{"compound": "Pd2B (palladium boride)", "space_group": "#58", "system": "ε_biax = +1.5% in the (001) plane", "method": "PBEsol", "volume per atom [A^3/atom]": 13, "lab value": "unstrained Pd2B (Pnnm): volume 12.47 Å³/atom (diffraction)"}